| Crystal | Symmetry | Theory | Calculated band gap [eV] | experimental value |
|---|---|---|---|---|
| Ga<sub>4</sub>N<sub>4</sub>OZn | #36 | r2SCAN meta-GGA | 1.93 | - |
| AgAuGaInSeTe<sub>3</sub> | #1 | HSE06 hybrid DFT | 0.94 | - |
| Fe<sub>2</sub>Ge<sub>3</sub> | #116 | HSE06 hybrid DFT | 0.15 | - |
| FeN | P63mc | HSE06 hybrid DFT | 2.13 | - |
| orthorhombic strontium orthosilicate | - | r2SCAN meta-GGA | 5.33 | - |
| magnesium tin nitride | #14 | HSE06 hybrid DFT | 2.21 | MgSnN2 (alloy, Fm-3m): band gap 2.3 eV |
| SrCa2GeS4 | Cm | HSE06 hybrid DFT | 1.73 | - |
| Ca3Lu2Si3O12 | Ia-3d | HSE06 hybrid DFT | 5.72 | - |
| Mg<sub>3</sub>P<sub>8</sub>Te<sub>3</sub> | #11 | r2SCAN+rVV10 | 0.95 | - |
| Sr3Ca2YAlSn5O18 | P21/m | HSEsol | 4.39 | - |
| CaMgMn<sub>2</sub>O<sub>4</sub> | #65 | HSE06 hybrid DFT | 3.74 | - |
| orthorhombic lanthanum scandate | - | DD-RSH-CAM with spin-orbit coupling | 7.19 | band gap 6.0 eV (onset of optical conductivity) |
| As<sub>4</sub>O<sub>9</sub>Pb<sub>3</sub> | #146 | HSE06 hybrid DFT | 3.89 | - |
| O<sub>6</sub>Pt<sub>2</sub>Ti | #60 | HSE06 hybrid DFT | 2.72 | - |
| Be2SeS | Pmn21 | HSE06 hybrid DFT | 3.46 | - |
| Bi<sub>2</sub>K<sub>4</sub>Zn | #166 | HSE06+D3 | 1.09 | - |
| ordered BeTe<sub>0.25</sub>Se<sub>0.75</sub> | #121 | DD-RSH-CAM with spin-orbit coupling | 3.26 | - |
| Ca<sub>2</sub>Mo<sub>2</sub>O<sub>12</sub>Rb<sub>3</sub>V | #9 | DD-RSH-CAM with spin-orbit coupling | 6.92 | - |
| lutetium oxyhydride | #62 | r2SCAN meta-GGA | 3.11 | - |
| 1T-RhTe2 | P-3m1 | vdW-DF-cx | 0.00 | RhTe2 (phase not stated): band gap 0 eV (a metal, no gap) |
| Mn<sub>2</sub>O<sub>21</sub>Pb<sub>7</sub>Si<sub>6</sub> | #161 | r2SCAN meta-GGA | 2.65 | - |
| RbVCl6 | C2/c | DD-RSH-CAM with spin-orbit coupling | 2.84 | - |
| O<sub>3</sub>RaTc | #194 | HSE06 hybrid DFT | 3.03 | - |
| Ag<sub>2</sub>GeTe<sub>4</sub>Zn | #7 | HSE06 hybrid DFT | 1.03 | - |